Calculated properties

## SrCaTi2O6 (strontium calcium titanium oxide) (No. 107)
r²SCAN results
calculated energy band gap: 2.39 eV

## Si5Ge3 (No. 215), uniaxial strain ∥ [110]: -1.5%
SevenNet-0 (machine-learned potential) results
remark: without LO-TO splitting
highest Γ-point phonon frequency: 371 1/cm

## SbTaH8 (No. 47)
LDA results
density of states within about 0.2 eV of the Fermi energy: 0.266 states/eV per atom

## ReSSe (No. 164)
r2SCAN+rVV10 results
electronic density of states at the Fermi level N(EF): 0.619 states/eV per atom

## In2TeS (No. 43)
PET-MAD-S 1.6 (machine-learned potential) results
formation energy from the elements: -0.54 eV per atom

## MnFeGe (manganese iron germanide) (No. 194), +4.5% shear, axes [1-100] and [0001]
PBEsol results
density of states within about 0.2 eV of the Fermi energy: 0.768 states/eV per atom
DOS spin polarization near EF: 1.30 %
largest single-site spin moment (m_max): 2.199 μ_B
ΔE vs. the undeformed cell: 2.884 meV per atom
shear component of the stress tensor: 1.707 GPa

## MgSiO3 (No. 44), Imm2 starting structure
PBEsol results
electron effective mass m*: 0.37 mₑ

## Ru2PS2Br (No. 4), under biaxial strain of +2.25% in the (001) plane
LDA results
remark: doubtful
ΔE vs. the undeformed cell: 18.18 meV per atom

## GeSi3O8 (No. 143)
SevenNet-0 (machine-learned potential) results
formation energy from the elements: -2.53 eV per atom

## zinc-blende GaN (No. 216), uniaxial strain ∥ [111]: +0.5%
PBEsol results
calculated energy band gap: 1.69 eV
measured: unstrained GaN (zincblende, F-43m): band gap 3.23 eV (direct, modulated photoreflectance)

## TaMo3S6Se2 (No. 6), under biaxial strain of +1% in the (001) plane
PBEsol results
remark: doubtful
density of states within about 0.4 eV of the Fermi energy: 0.248 states/eV per atom

## CdPbO2 (cadmium lead oxide) (No. 99), pressure: 3 GPa
PBE results
orientationally averaged effective hole mass (harmonic average): 0.421 mₑ

## Cs2AuScI6 (cesium gold scandium iodide) (No. 123)
r²SCAN results
remark: doubtful: the k-mesh, or the interpolation on it, may be too coarse
density of states within about 0.2 eV of the Fermi energy: 0.106 states/eV per atom

## Mg4GeSiO8 (No. 216), lattice fixed to that of Mg4SnSiO8
MACE-MPA-0 (machine-learned potential) results
remark: without LO-TO splitting
highest Γ-point phonon frequency: 703 1/cm

## HfMoSe5 (hafnium molybdenum selenide) (No. 107), pressure: 1 GPa
PBEsol results
unit-cell parameter a: 6.705 Å
lattice constant c: 12.03 Å
mass density: 4.112 g/cm³
mean NN distance: 2.381 Å
shortest Se–neighbor distance in the first coordination shell: 2.319 Å
distance from selenium to the furthest atom in its first coordination sphere: 2.509 Å

## intermetallic FeNi2 (No. 139)
MEAM (force field) results
lowest ω_opt(Γ) (< 0 if imaginary): 121.6 1/cm

## ScGaN2 (scandium gallium nitride) (No. 166), under biaxial strain of -1% in the (0001) plane
LDA results
average volume per atom: 10.0 A^3/atom

## Al12As9SbP2 (No. 6), under biaxial strain of +2.4% in the (010) plane
PBE results
unit-cell parameter a: 7.183 Å
b-axis lattice constant: 8.010 Å
lattice constant c: 10.16 Å
mass density: 3.357 g/cm³
mean NN distance: 2.478 Å
shortest P–neighbor distance in the first coordination shell: 2.433 Å

## B2 RuSi, under biaxial strain of -2% in the (001) plane
PET-OMat-S (machine-learned potential) results
lowest ω_opt(Γ) (< 0 if imaginary): 253.4 1/cm

## intermetallic Co5PtNi4 (No. 156)
PBEsol results
formation energy from the elements: 0.05 eV per atom

## Ag3Ni3In2Sb2 (Pmm2)
PET-OMat-S (machine-learned potential) results
lowest ω_opt(Γ) (< 0 if imaginary): -26.71 1/cm

## Al2Se2ClBr (No. 25)
PBE+D3(BJ) results
orientationally averaged effective hole mass (harmonic average): 0.466 mₑ
G_VRH: 23.98 GPa
Hill-averaged Young's modulus: 56.80 GPa
Poisson's ratio (Hill): 0.184

## β-TaNO
PBE results
lowest ω_opt(Γ) (< 0 if imaginary): 124.5 1/cm

## scheelite-type KTcO4
LDA results
average volume per atom: 15.2 A^3/atom
measured: volume 16.99 Å³/atom (diffraction)

## 1T-SnSe2
r2SCAN+rVV10 results
bulk modulus: 32 GPa

## rutile-type MgH2
PET-MAD-S 1.6 (machine-learned potential) results
average volume per atom: 10.0 A^3/atom
measured: volume 10.27 Å³/atom (diffraction)

## L10 NiFe
r²SCAN results
magnetic moment per atom: 1.71 Bohr magnetons per atom
measured: Fe0.5Ni0.5 (alloy, Fm-3m): saturation moment per atom 1.56 μB (single crystal, 300 K, disordered, volume magnetization)

## intermetallic CuGaAl (No. 69), under biaxial strain of +1.5% in the (001) plane
PBEsol results
average volume per atom: 14.9 A^3/atom

## Ta2WTiO8 (Pm)
PW91 results
formation energy from the elements: -2.62 eV per atom

## MoFeIr2B2 (molybdenum iron iridium boride) (No. 31)
RPBE results
remark: doubtful: it includes the strain energy of another functional's geometry
formation energy from the elements: -0.19 eV per atom

## HgZnSSe (No. 160)
PBEsol results
remark: without LO-TO splitting
highest Γ-point phonon frequency: 294 1/cm

## In2AlGaO6 (indium aluminum gallium oxide) (No. 146)
RPBE results
electron effective mass m*: 0.22 mₑ